First-principles data

BeGeN₂(100) surface (Pna2₁, #33), 10.3 Å film
functional: DFT-HSE06
calculated E_g: 2.6 eV
experimental value: bulk BeGeN2 (Pmc21): band gap = 4.9 eV (powder, diffuse reflectance)